Simulation summary

Formula	Symmetry	Case	Functional	Remark	Mean atomic volume [Å3/atom]	expt.
Ba$_2$Ag$_2$Cd$_2$S$_5$	C2/m	-	HSE06	-	25.2	-
MgZn$_2$Be$_3$As$_3$H$_3$	R3	-	HSE06	-	13.1	-
ScGa$_2$AlN$_4$	P$\bar{4}$m2	biaxially strained by -1% in the (110) plane	PBEsol	-	11.7	-
AlB2-type zirconium diboride	-	-	HISS	-	10.1	volume = 10.18 Å³/atom (diffraction)
GaAlO$_2$	R$\bar{3}$m	uniaxial [1$\bar{1}$00] strain of +2.4%	HSE06	-	10.5	-
Pb$_4$SiGe$_3$	Pmm2	-	SOGGA	doubtful: it relaxed to a cell whose proportions differ from the given one's by over 8%	28.8	-
Ta$_8$MnMo	P$\bar{1}$	P = 10 GPa	r²SCAN+SOC	-	16.3	-
W3VC4	P-6m2	-	PET-OMat-S (machine-learned potential)	-	10.3	-
Mg$_2$WPt$_3$	P4/mmm	-	r²SCAN+D3(BJ)	-	15.2	-
aluminum phosphide	P$\bar{6}$m2	-	LDA	-	16.2	-
CoNi$_2$Pd	R$\bar{3}$m	-	HSE06	doubtful: the cells may be in different spin or electronic states, so their differences needn't come from the stated change	13.1	-
chalcopyrite cadmium germanium phosphide	I$\bar{4}$2d	-	PBEsol	-	22.2	volume = 22.15 Å³/atom (diffraction)
GaAlIn₂As₄ (gallium aluminum indium arsenide)	P2/m	-	PBEsol	-	20.9	-
PbSn$_5$Se$_6$	C2/m	-	HISS	-	27.2	-
β-Ga2O3	C2/m	-2.4% uniaxial strain along [100]	vdW-DF2	-	11.5	unstrained Ga2O3 (C2/m): volume = 10.44 Å³/atom (273 K, diffraction)
cesium silver bismuth bromide	Fm$\bar{3}$m	-	MACE-MPA-0 (machine-learned potential)	-	38.3	-
In$_2$GaAl$_3$Se$_3$S$_3$	P31m	-	rVV10	-	25.5	-
Ta$_2$Se$_3$	P2$_1$/m	biaxially strained by -2.4% in the (100) plane	MACE-MPA-0 (machine-learned potential)	-	20.0	-
Mg$_4$ZnO$_5$	I4/m	biaxially strained by +0.5% in the (100) plane	r2SCAN	-	9.4	-
LiNa$_2$BiCl$_6$	R3	-	PBEsol	-	24.8	-
Sc$_2$In$_2$C	R$\bar{3}$m	-	r²SCAN+rVV10	-	20.0	-
TiNb$_2$Si$_2$C$_5$	P3m1	-	SevenNet-0 (machine-learned potential)	-	12.4	-
RbNaBe$_2$P$_2$	P4mm	-	optB88-vdW	-	19.6	-
Cs$_2$AsF$_5$	I4mm	-	PET-MAD-S 1.6 (machine-learned potential)	-	22.3	-
TlVTe$_3$	C222$_1$	-	HSE06	-	29.9	-
Al$_4$Te$_4$BrClI$_2$	P1	-	MACE-MPA-0+D3(BJ) (machine-learned potential)	-	33.9	-
Sc$_7$In	Fm$\bar{3}$m	-	LDA	-	22.0	-
Sr$_3$Al$_2$SnGe	Imm2	-	vdW-DF3-opt2	-	29.4	-
Sc$_4$RuIr$_3$	Im$\bar{3}$m	-	r2SCAN	-	16.5	-
Ba$_2$CaBi$_2$	P$\bar{3}$m1	-	PBEsol	-	41.4	-
RbAgTe	P4/nmm	-	HSE06	-	33.4	-
AuSnSb$_2$	Cmmm	-	PET-OMat-S (machine-learned potential)	-	26.7	-